Computed values

Formula & Space group & System & Theory & Remark & Result & observed \\
\hline
Zn8AgSe9 & R3m & distant dopant pair & DFT-HSE06 & - & calculated width of the largest electronic gap close to E_F 2.115 eV; calculated highest occupied to lowest unoccupied eigenvalue gap 0.000 eV & - \\
β-Ga2Se3 & Cc & - & DD-RSH-CAM & - & calculated width of the largest electronic gap close to E_F 2.443 eV; calculated highest occupied to lowest unoccupied eigenvalue gap 2.443 eV & band gap 1.98 eV (β, 300 K, electrical) \\
GaAl3N4 & P2_1 & indium-on-gallium substitution, sublattice concentration 1/4 & optB88-vdW & - & calculated width of the largest electronic gap close to E_F 3.406 eV; calculated highest occupied to lowest unoccupied eigenvalue gap 3.406 eV & GaAl3N4 (alloy, P63mc): band gap 5.2 eV (film, doped, 295 K, photoluminescence) \\
AgGaTe2 & I-42d & Al substituting for Ag, 10% Al & r²SCAN+D3(BJ) & - & calculated width of the largest electronic gap close to E_F 0.601 eV; calculated highest occupied to lowest unoccupied eigenvalue gap 0.000 eV & undoped AgGaTe2 (chalcopyrite, I-42d): band gap 1.32 eV (direct) \\
high-pressure clinoenstatite (MgSiO3) & C2/c & iron-on-silicon substitution, x_Fe = 25% & PBEsol0 & - & calculated width of the largest electronic gap close to E_F 2.879 eV; calculated highest occupied to lowest unoccupied eigenvalue gap 2.879 eV; total spin moment per cell 4 μ_B; max. atomic spin moment m_s 3.431 μ_B & undoped MgSiO3 (enstatite, Pbca): band gap 8.8 eV (300 K, normal-incidence specular reflectance) \\
beta-cristobalite SiO2 & I-42d & niobium-on-silicon substitution, sublattice concentration 1/16 & DFT-PBEsol & - & calculated width of the largest electronic gap close to E_F 4.562 eV; calculated highest occupied to lowest unoccupied eigenvalue gap 0.399 eV & undoped SiO2 (phase not stated): band gap 8.6 eV \\
BaZrGeO5 & C2/c & - & DFT-HSE06 & - & calculated width of the largest electronic gap close to E_F 5.343 eV; calculated highest occupied to lowest unoccupied eigenvalue gap 5.343 eV & - \\
MnBiSe2I & C2/m & silicon-on-bismuth substitution, x_Si = 25% & r²SCAN0 & not the ground state & calculated width of the largest electronic gap close to E_F 2.517 eV; calculated highest occupied to lowest unoccupied eigenvalue gap 2.517 eV; total spin moment per cell 19 μ_B; max. atomic spin moment m_s 4.573 μ_B & - \\
Rb2PdCl4F2 & C2/m & nickel-on-palladium substitution, sublattice concentration 1/4 & DFT-HSE06 & - & calculated width of the largest electronic gap close to E_F 1.952 eV; calculated highest occupied to lowest unoccupied eigenvalue gap 1.952 eV & - \\
SrYAgSe3 & Cmcm & - & GW (G0W0@PBE) & - & calculated width of the largest electronic gap close to E_F 2.280 eV; calculated highest occupied to lowest unoccupied eigenvalue gap 2.280 eV & - \\
CaB2SiO6 & R-3 & gallium-on-boron substitution, x_Ga = 12.5% & SCAN+rVV10 & - & calculated width of the largest electronic gap close to E_F 5.718 eV; calculated highest occupied to lowest unoccupied eigenvalue gap 5.718 eV & - \\
Ga2B5P6Sb & R3m & neutral antimony-on-gallium antisite defect (3-fold site), 42-atom supercell & DFT-HSE06 & - & calculated width of the largest electronic gap close to E_F 0.255 eV; calculated highest occupied to lowest unoccupied eigenvalue gap 0.255 eV & - \\